Computed values

Calculations on a (010)-oriented surface of BeCu$_{2}$SiTe$_{4}$ (No. 7) with r2SCAN+rVV10 yield an E$_{surf}$ of 0.41 J/m².
With DFT (r2SCAN), we obtain for Cs$_{27}$Ga$_{11}$Te$_{10}$ (No. 143) a theoretical density of 4.07 g/cc, an E$_{hull}$ (compound itself excluded from the hull) of 24 meV per atom and an E$_{coh}$ per atom of 2.34 eV atom⁻¹.
Calculations on vanadium pentoxide (No. 129) with r2SCAN+U+rVV10 yield a modulus of rigidity of 39 GPa and a Young's modulus (Y) of 98 GPa.
Calculations on Co$_{3}$GeRh$_{4}$ (No. 139) with DFT (r2SCAN) yield a formation energy per atom of -0.11 eV atom⁻¹.
Calculations on Co$_{2}$O$_{7}$Y$_{2}$ (No. 227) with DFT (r2SCAN) yield an E$_{hull}$ (compound itself excluded from the hull) of 21 meV per atom.
With DFT (r2SCAN), we obtain for tetragonal BaTiO3 (P4mm) a formation energy per atom of -3.42 eV atom⁻¹. Experimentally, it has a formation enthalpy of -1659.8 kJ/mol (298 K).
Calculations on Cs$_{2}$HgS$_{4}$Sn (No. 2) with r2SCAN+rVV10 yield a cell volume per atom of 33.3 Å^3/atom.
Calculations on N$_{3}$O$_{2}$Sc$_{5}$ (No. 12) with DFT (r2SCAN) yield a calculated energy band gap of 0.00 eV.
With r2SCAN+rVV10, we obtain for NaSrSb (P-62m) a modulus of rigidity of 25 GPa and a Young's modulus (Y) of 59 GPa.
Calculations on C$_{2}$Ir$_{2}$Zr$_{3}$ (No. 166) with DFT (r2SCAN) yield a theoretical density of 10.76 g/cc, an E$_{hull}$ (compound itself excluded from the hull) of 366 meV per atom, an E$_{coh}$ per atom of 7.23 eV atom⁻¹ and a density of states at the Fermi level of 0.55 per eV per atom.
With r2SCAN+rVV10, we obtain for zinc metavanadate (No. 60) a modulus of rigidity of 67 GPa and a Young's modulus (Y) of 178 GPa.
Calculations on Li$_{17}$MnN$_{6}$ (No. 47) with DFT (r2SCAN) yield a net magnetization of 0.00 μB/atom.
With DFT (r2SCAN), we obtain for Co$_{2}$Ga$_{3}$Mn (No. 164) a maximum magnetic moment on an individual atom of 3.39 μB, a magnetisation μ$_{0M}$ of 0.77 T, a magnitude of the spin polarization at the Fermi level of 9 % and an energy by which FM order is favored over the best competing order of 18.4 meV per magnetic atom.
With DFT (r2SCAN), we obtain for Zr3O3N2 (P-1) a theoretical density of 5.11 g/cc, an E$_{hull}$ (compound itself excluded from the hull) of 28 meV per atom and an E$_{coh}$ per atom of 7.27 eV atom⁻¹.
Calculations on Zr2CSb2 (P-3m1) with DFT (r2SCAN) yield a theoretical density of 6.59 g/cc, an E$_{hull}$ (compound itself excluded from the hull) of 102 meV per atom, an E$_{coh}$ per atom of 5.50 eV atom⁻¹ and a density of states at the Fermi level of 0.29 per eV per atom.
With DFT (PBEsol), we obtain for Ge$_{4}$Ti$_{5}$ (No. 62) a net magnetization of 0.00 μB/atom.
Calculations on Ba2LaSF5 (P4/nmm) with DFT (r2SCAN) yield a calculated energy band gap of 2.43 eV.
Calculations on MgZn3BeSe5 (P3m1) with hybrid DFT (HSE06) yield a calculated energy band gap of 2.61 eV.
Calculations on a (001)-oriented surface of AsGa$_{2}$Ge$_{9}$Ta$_{6}$ (No. 5) with DFT (r2SCAN) yield an E$_{surf}$ of 1.43 J/m².
With r2SCAN+rVV10, we obtain for RbAl3Sb2Te2 (I-4m2) a net magnetization of 0.00 μB/atom.
With hybrid DFT (HSE06), we obtain for silica (No. 87) a calculated direct gap E$_{g}$^dir of 7.32 eV. Experiment gives SiO2 (P42/mnm) an optical gap of 8.75 eV (single crystal, 290 K, optical absorption threshold).
With r2SCAN+U, we obtain for O$_{48}$SbW$_{12}$Y$_{11}$ (No. 8) a cell volume per atom of 13.1 Å^3/atom.
With OFR2, we obtain for Ag$_{3}$Ti (No. 194) a theoretical density of 9.23 g/cc and a density of states at the Fermi level of 0.53 per eV per atom.
With hybrid DFT (HSE06), we obtain for BeSi3O7 (Aem2) a cell volume per atom of 12.3 Å^3/atom.